DFT results

GW (G0W0 from PBE) run on ordered Ga0.5Al0.5As (space group P3m1), pressure: 4 GPa finished: theoretical lowest direct band-gap energy E_dir = 1.784 eV
GW (G0W0 from PBE) run on rock-salt SrS, +4.5% equibiaxial strain in (111) finished: theoretical lowest direct band-gap energy E_dir = 4.425 eV [measured: unstrained SrS (NaCl type, Fm-3m): smallest direct gap = 4.83 eV (single crystal, 2 K, direct gap at X point)]
HSE06@PBE run on indium aluminum phosphide (InAl2P3) (space group I-4m2), in the unit cell of GaAl2P3 finished: theoretical lowest direct band-gap energy E_dir = 2.467 eV
r2SCAN+rVV10 run on rock-salt NaF (space group Fm-3m) finished: theoretical lowest direct band-gap energy E_dir = 7.407 eV [measured: band gap = 11.0 eV]
PBE0@PBE run on stishovite (SiO2) (space group P42/mnm) finished: theoretical lowest direct band-gap energy E_dir = 8.256 eV [measured: optical gap = 8.75 eV (single crystal, 290 K, optical absorption threshold)]
GW (G0W0 from PBE) run on rock-salt CaSe (space group Fm-3m), -2% biaxial strain in the (001) plane finished: theoretical lowest direct band-gap energy E_dir = 4.488 eV [measured: unstrained CaSe (NaCl structure, Fm-3m): smallest direct gap = 4.9 eV (2 K, at X)]
PBE run on antifluorite Mg2Si, -2.25% [110] uniaxial strain, lateral dimensions fixed (remark: doubtful: the gap is so narrow that the bands may be crossed or inverted) finished: theoretical lowest direct band-gap energy E_dir = 1.858 eV [measured: unstrained Mg2Si (Fm-3m): smallest direct gap = 2.17 eV]
GW (G0W0 from LDA) run on NaCl-type NaBr finished: theoretical lowest direct band-gap energy E_dir = 6.545 eV [measured: band gap = 7.5 eV (rock-salt, approximate)]
B3LYP run on yttrium scandium indium nitride (YScInN3) (space group P3m1) finished: theoretical lowest direct band-gap energy E_dir = 3.627 eV
B3LYP run on zinc-blende GaSb finished: theoretical lowest direct band-gap energy E_dir = 1.006 eV [measured: band gap = 0.68 eV (sphalerite, 298 K)]
HSE06@PBE run on vacancy-ordered double perovskite Cs2SnCl6 (space group Fm-3m), pressure: 3 GPa finished: theoretical lowest direct band-gap energy E_dir = 3.682 eV [measured: Cs2SnCl6 (vacancy-ordered double perovskite, Fm-3m) at ambient pressure: band gap = 3.9 eV]
HSE06 run on lithium aluminum silicide (LiAlSi) (space group F-43m) finished: theoretical lowest direct band-gap energy E_dir = 2.304 eV
HSE06@PBE run on SrGaSiH (space group P3m1), (0001)-plane biaxial strain: +3.6%, cell clamped out of plane finished: theoretical lowest direct band-gap energy E_dir = 1.086 eV
GW (G0W0 from PBE) run on antifluorite K2Te, pressure: 4.5 GPa finished: theoretical lowest direct band-gap energy E_dir = 4.403 eV
PBEsol+D3(BJ) run on ordered Ga0.5Al0.5Sb (space group P3m1) finished: theoretical lowest direct band-gap energy E_dir = 0.313 eV
GW (G0W0 from PBE) run on B1 SrSe finished: theoretical lowest direct band-gap energy E_dir = 4.115 eV [measured: smallest direct gap = 4.47 eV (single crystal, optical spectra)]
HSE06@PBE run on GaBAsSb (space group R3m), +2.4% biaxial strain in the (0001) plane finished: theoretical lowest direct band-gap energy E_dir = 1.132 eV
HSE06@PBE run on Hf2N2S (space group P-3m1), at 12 GPa finished: theoretical lowest direct band-gap energy E_dir = 2.960 eV
GFN1-xTB (tight binding) run on 6H-SiC (space group P63mc), +2.4% biaxial strain in the (11-20) plane finished: theoretical lowest direct band-gap energy E_dir = 2.851 eV [measured: unstrained SiC (3C, F-43m): smallest direct gap = 6.0 eV (298 K)]
PBEsol run on w-AlN finished: theoretical lowest direct band-gap energy E_dir = 4.063 eV [measured: band gap = 6.23 eV (wurtzite, direct)]
HSE06 run on rock-salt PbSe, pressure: 2 GPa finished: theoretical lowest direct band-gap energy E_dir = 0.613 eV [measured: PbSe (rocksalt, Fm-3m) at ambient pressure: smallest direct gap = 0.29 eV (300 K)]
PBE0@PBE run on hexagonal La2O3, uniaxial strain ∥ [0001]: -2.4% finished: theoretical lowest direct band-gap energy E_dir = 6.550 eV [measured: La2O3 (C-form, Ia-3): optical gap = 5.6 eV (film, onset of strong absorption, UV absorption edge)]
HSE06@PBE run on gallium aluminum phosphide (GaAl2P3) (space group I-4m2) finished: theoretical lowest direct band-gap energy E_dir = 2.593 eV
WC run on MgAgAs-type LuNiSb finished: theoretical lowest direct band-gap energy E_dir = 1.219 eV